DFT results

r2SCAN meta-GGA predicts that a neutral nitrogen-site vacancy in scandium hafnium nitride (Sc4HfN5) (I4/m) has a change in net magnetic moment per vacancy of 0.00 μB.
r2SCAN+rVV10 gives an Ag8RuS8Sn3Te4(111) slab (Fmm2) (remark: perhaps lowered by a distortion) a γ_surf of 0.47 J/m².
r2SCAN+rVV10 gives B2C2Ca (I4/mcm) a magnetization M of 0.00 Bohr magnetons per atom.
r2SCAN meta-GGA predicts that the (001) surface plane of CeTa2Ru3 intermetallic (P4/mmm) (remark: on (001), O next to Ce, H to Ce and Ru) has a dissociation barrier of adsorbed H2O (r2SCAN) of 0.10 eV, a final-state energy for H2O dissociation onto adjacent sites (r2SCAN) of -2.09 eV and an energy of the H2O dissociation transition state with the r2SCAN functional of -0.676 eV.
HSEsol predicts that Ag32Se31TeZr8 (Cm) has a calculated Eg of 1.81 eV.
r2SCAN+rVV10 gives antiperovskite Y3TlC (Pm-3m) a shear modulus of 72 GPa and a Young's modulus (Y) of 169 GPa.
Experimentally, Sr5In3 (I4/mcm) has a volume of 39.25 Å³/atom (diffraction). r2SCAN meta-GGA predicts that Sr5In3 intermetallic (I4/mcm) has an atomic volume of 39.8 Å³ per atom.
In experiments on Cu2O (Pn-3m), the bulk modulus is 110 GPa (cuprite, 300 K, adiabatic). r2SCAN+U gives cuprite (Cu2O) a bulk elastic modulus of 120 GPa.
r2SCAN meta-GGA gives strontium cobalt oxide (SrCo6O11) (P63/mmc) (remark: the magnetic order is undecided) a magnetization M of 0.33 Bohr magnetons per atom.
In experiments on CdI2 (phase not stated), the bulk modulus is 17.4 GPa. r2SCAN+rVV10 gives cadmium iodide (CdI2) (I-42d) a bulk elastic modulus of 12 GPa.
r2SCAN meta-GGA gives Gd8Nb7O28(PO4) (C2) a shear modulus of 47 GPa and a Young's modulus (Y) of 128 GPa.
DFT (PBEsol) predicts that scandium zirconium carbide (Sc2Zr3C4) (C2/m) has a bulk elastic modulus of 160 GPa.
r2SCAN meta-GGA gives the (010) surface plane of ScRh3Ga2 intermetallic (Cmmm) a work function φ of 4.76 eV.
r2SCAN+rVV10 gives NbCu (Pmmn) an atomic volume of 15.0 Å³ per atom.
r2SCAN meta-GGA predicts that Zr2Al3C4 (P63/mmc) has a Wulff shape elongation of 1, a Wulff shape flatness of 1.16, a mean surface energy of the equilibrium morphology of 2.07 J/m² and a ΔEf (5 nm particle) of -0.398 eV per atom.
band alignment in G0W0 (on r2SCAN's bands) gives a B5Ba3O14PZn(111) slab (Pmn21) (remark: from the mean of two faces 1.4 eV apart; a learned potential puts a cut that couldn't be used 0.24 J/m² lower) an IP (G0W0, most stable surface) of 8.56 eV and a G0W0 electron affinity of the most stable surface of 0.50 eV.
r2SCAN with spin-orbit coupling predicts that Sb2Sn2Te5 (P-3m1) has a signed inversion gap at the r2SCAN level (positive if normal, negative if inverted) of -0.32 eV.
DFT-LDA predicts that the (10-12) surface plane of cadmium titanium nitride (CdTi4N3) (P63/mmc) has a work function φ of 3.59 eV.
r2SCANh predicts that titanium tin oxide (TiSn7O16) (R-3) has an atomic volume of 10.7 Å³ per atom.
In experiments on Tl2HgSnSe4 (I-42m), the band gap is 1.26 eV. HSE06 hybrid DFT gives Tl2HgSnSe4 (I-42m) a calculated direct gap Eg^dir of 1.14 eV and a calculated Eg^SOC of 0.93 eV.
DFT (PBEsol) predicts that Cd2SSe (P-4m2) has a shear modulus of 16 GPa and a Young's modulus (Y) of 45 GPa.
an estimate of Ce³⁺'s light (r2SCAN+U ΔSCF and a learned potential's force constants, scaled to measurement) predicts that Na3GdI3Cl3 (R3) has an estimated Ce³⁺ 5d→4f emission energy of 3.32 eV.
r2SCAN meta-GGA predicts that the (110) surface of Dy3Sb5O12 (I-43m) (remark: may be polar) has a γ_surf of 1.05 J/m².
HSE06 hybrid DFT gives barium lanthanum oxide (BaLa2O4) (Pnma) a calculated Eg of 4.51 eV.
DFT (PBEsol) gives the (110) surface plane of Nb5V2 intermetallic (I4/mmm) a work function φ of 4.60 eV.
r2SCAN+rVV10 gives the (10-11) surface plane of Li3Ag3Sn intermetallic (P63/m) a γ_surf of 0.91 J/m².
r2SCAN meta-GGA gives the (100) surface of ZrMoAl (Amm2) a r2SCAN Ead(H2O) of -0.99 eV, a r2SCAN Ead(NH3) of -1.24 eV and an adsorption energy of H2O relative to that of NH3 at the r²SCAN level of 0.244 eV.
an optimally tuned hybrid (PBE-based) predicts that sodium bismuth oxide (Na3BiO4) (P2/c) has a tuned short-range Fock exchange fraction α of 23.8 % and a mean-square spread of the Wannier orbital chosen for optimal tuning of 0.92 Å².
When PtSe2 (P-3m1) is measured, the density is 9.53 g/cm³. r2SCAN+rVV10 gives 1T-PtSe2 (P-3m1) a volumetric mass density of 9.23 g/cm3, an energy above the convex hull of competing phases of -106 meV atom⁻¹, a cohesive energy Ec of 4.28 eV per atom and a density of states at the Fermi level of 0.08 per eV per atom.
r2SCAN+rVV10 predicts that Ge3Sc10Te3 (P-62m) has a magnetization M of 0.19 Bohr magnetons per atom.
RPA, on RPBE's structures predicts that the (10-10) surface of kotulskite (PdTe) (P63/mmc) (sites: 1) has a RPA adsorption energy of OOH of 4.42 eV.
r2SCAN+U+rVV10 predicts that palladium vanadium oxide (PdV2O6) (P42/mnm) has an atomic volume of 10.0 Å³ per atom.